Calculated properties

compound, space group, case, functional, remark, result, lab value
Sc3BN4, Pm, at 6 GPa, MACE-MPA-0 (machine-learned potential), -, volume 11.8 Å³/atom, -
In4Ga2Sb3As3, P-4m2, +2% uniaxial strain along [110], DFT-PBE, -, "energy relative to the unstrained cell 1.486 meV/atom; uniaxial stress, positive in tension 0.863 GPa", -
VMoSSeTe2, P3m1, at 1.5 GPa, WC, -, net magnetic moment 0.12 μB/atom, -
Cr2VO5, Cmcm, -, DFT (r2SCAN), -, largest spin moment on one atom 2.860 μB, -
pyrite-type palladium diselenide, -, -1.6% uniaxial strain along [110], DFT-PBEsol, -, density 7.568 g/cm³; mean distance to the nearest neighbour 2.489 Å; shortest distance from Pd to its first shell of neighbours 2.548 Å; longest distance from Pd to its first shell of neighbours 2.585 Å; mean transverse strain 0.624 %, "unstrained PdSe2 (distorted pyrite-type orthorhombic, Pbca): density 6.77 g/cm³"
beta-copper(I) bromide, P6_3mc, -, GFN1-xTB (tight binding), -, volume 24.5 Å³/atom, volume 23.77 Å³/atom (diffraction)
ZrSnS2Se2, C2, +3% uniaxial strain along [010], GW (G0W0@PBE), -, calculated smallest direct gap 2.117 eV, -
Sr2FeO3F, P4/nmm, spins ferromagnetic, DFT-PBEsol, -, net magnetic moment 0.60 μB/atom, -
OsFe3B4, Pm, "+2% biaxial strain in the (001) plane, other dimensions held", DFT-PBE, -, "density of states within about 0.2 eV of the Fermi level 0.760 states/eV per atom; spin polarisation near the Fermi level -53.16 %; largest spin moment on one atom 1.857 μB; mean in-plane stress, positive in tension 11.45 GPa", -
InGa4AlP6, P3m1, -, SevenNet-l3i5 (machine-learned potential), -, formation energy -0.40 eV/atom, -
rock-salt AgBr, Fm-3m, -, GW (G0W0@PBE), -, calculated band gap 1.78 eV, "band gap 2.5 eV (powder, UV-vis diffuse reflectance)"
chalcopyrite AgInS2, I-42d, -, DFT-PBE, -, density 4.715 g/cm³; mean distance to the nearest neighbour 2.526 Å; lattice constant a 5.927 Å; lattice constant c 11.50 Å; mean distance from the S site to its 4 nearest neighbours 2.542 Å, "density 5 g/cm³ (chalcopyrite, X-ray), a = 5.88, c = 11.2 Å (chalcopyrite)"
yttrium borate, Pm-3m, -, LDA (VWN), -, calculated smallest direct gap 3.782 eV, -
BeLa2Sb2Te, P-6m2, -, DFT-PBE, without LO-TO splitting, highest zone-center phonon frequency 727 cm-1, -
NbCo3, Pm-3m, on the lattice of NbZn3, DFT-PBEsol, -, calculated band gap 0.00 eV, -
MoSTe, R3m, +2.4% biaxial strain in the (0001) plane, DFT (LDA), -, calculated band gap 0.25 eV, -